Simulation summary

| crystal | symmetry | functional | static dielectric constant κ | measured |
|---|---|---|---|---|
| SrMgZn4P4 | C2/m | r²SCAN | 37 | - |
| In2C3N6 | #167 | r²SCAN | 9 | - |
| Li3H2F | #63 | r²SCAN | 8 | - |
| K4Ba2Sb2O | I4/mmm | r²SCAN | 38 | - |
| wurtzite boron phosphide | #186 | HSE | 8 | BP (F-43m): static permittivity 11 |
| TlC4N3 (thallium tricyanomethanide) | #167 | r²SCAN | 9 | - |
| S2I2 | C2 | r²SCAN | 8 | - |
| Lu2CN2Br4 | #12 | r2SCAN+D4 | 7 | - |
| AlRhO3 | P63/mmc | r²SCAN | 10 | - |
| TlKSe | #129 | r²SCAN | 25 | - |
| Na2Ti4O9 (sodium tetratitanate) | #12 | r²SCAN | 42 | - |
| GaNaGeO4 | #82 | r²SCAN | 6 | - |
| InAgGeS4 | #82 | r²SCAN | 9 | - |
| CsICl | #139 | r2SCAN+rVV10 | 8 | - |
| TbRb3Cl6 | #146 | r²SCAN | 6 | - |
| CdLu2Te4 | #227 | r2SCAN+rVV10 | 14 | - |
| ThNCl (thorium nitride chloride) | #129 | r²SCAN | 23 | - |
| PdBeLiBr5 | #6 | r2SCAN+rVV10 | 6 | - |
| BeKAs | #12 | HSE | 10 | - |
| Ti2Ca5Sb6 | #55 | r²SCAN | 19 | - |
| Cs3BiBr6 (cesium hexabromobismuthate(III)) | #84 | r2SCAN+rVV10 | 8 | - |
| CsBF4 | F-43m | r²SCAN | 4 | - |
| CsKHfO3 | I4mm | r²SCAN | 10 | - |
| Na3NbO4 (sodium orthoniobate) | #1 | r²SCAN | 10 | - |